How well do first-principles methods describe CaCu3Pt4O12 (Im-3)?

Volume. Experiment gives 10.50 Å³/atom (diffraction). Calculations give 10.56 Å³/atom with DFT (r2SCAN), 10.97 Å³/atom with DFT (PBE), 11.04 Å³/atom with MACE-MPA-0 (machine-learned potential), 10.57 Å³/atom with r2SCAN+U and 10.96 Å³/atom with PET-OMat-S (machine-learned potential).

Lattice constant a. Experiment gives 7.489 Å (diffraction). Calculations give 7.599 Å with DFT (PBE).